We ran DFT-PBEsol on Ru2Si10W3 [C2/m] and found that its density of states within about 0.4 eV of the Fermi level is 0.202 states/eV per atom. We ran DFT-PBE on P4Si3 [I-43d] (remark: doubtful) and found that its density of states within about 0.4 eV of the Fermi level is 0.256 states/eV per atom. When Fe9Ga2Ge [I4/mmm] is calculated with WC, the density of states within about 0.4 eV of the Fermi level is 0.946 states/eV per atom, the spin polarisation near the Fermi level is -30.75 % and the largest spin moment on one atom is 2.473 μB. We ran DFT-PBEsol on Fe2MnNi9 [P-3m1] (under biaxial strain of +3% in the (0001) plane, other dimensions fixed) and found that its density of states within about 0.4 eV of the Fermi level is 0.859 states/eV per atom, its spin polarisation near the Fermi level is -41.39 %, its largest spin moment on one atom is 3.314 μB, its energy relative to the unstrained cell is 28.48 meV/atom and its mean in-plane stress, positive in tension is 13.08 GPa. When TeTl [I4/mcm] is calculated with DFT-PBEsol (remark: doubtful), the density of states within about 0.4 eV of the Fermi level is 0.266 states/eV per atom. We ran DFT-PBEsol on C7Hf5Zr2 [C2/m] and found that its density of states within about 0.4 eV of the Fermi level is 0.150 states/eV per atom. We ran DFT-PBE on Ta2CN [P-6m2] and found that its density of states within about 0.4 eV of the Fermi level is 0.490 states/eV per atom. We ran DFT (r2SCAN) on spinel Fe2GeO4 (under 6 GPa pressure) and found that its density of states within about 0.4 eV of the Fermi level is 0.374 states/eV per atom, its spin polarisation near the Fermi level is -99.20 % and its largest spin moment on one atom is 3.451 μB. Experiment gives Fe2GeO4 (Fd-3m) an ordered moment of 3 μB (for Fe, give or take 0.1, in a non-coplanar order with six propagation vectors, by neutron diffraction, on a single crystal). We ran DFT (r2SCAN) on Hf5NbC6 [C2/m] (-1% biaxial strain in the (001) plane) and found that its density of states within about 0.4 eV of the Fermi level is 0.160 states/eV per atom and its mean in-plane stress, positive in tension is -6.207 GPa. We ran WC on La7Ni3 [P6_3mc] ((10-10)-plane biaxial strain: +1%) and found that its density of states within about 0.4 eV of the Fermi level is 1.171 states/eV per atom. When FeGe2 [Fmmm] (+1% biaxial strain in the (110) plane) is calculated with DFT-PBEsol (remark: doubtful: the run may have ended in a false, metastable or unconverged electronic or spin state), the density of states within about 0.4 eV of the Fermi level is 0.488 states/eV per atom and the largest spin moment on one atom is 1.290 μB. Experiment gives unstrained FeGe2 (I4/mcm) an ordered moment of 1.2 μB (for Fe). We ran r²SCAN+D3(BJ)-ATM+SOC on LaThW2B8 [Amm2] (-1.5% biaxial strain in the (001) plane) and found that its density of states within about 0.4 eV of the Fermi level is 0.219 states/eV per atom, its energy relative to the unstrained cell is 8.485 meV/atom and its mean in-plane stress, positive in tension is -8.328 GPa.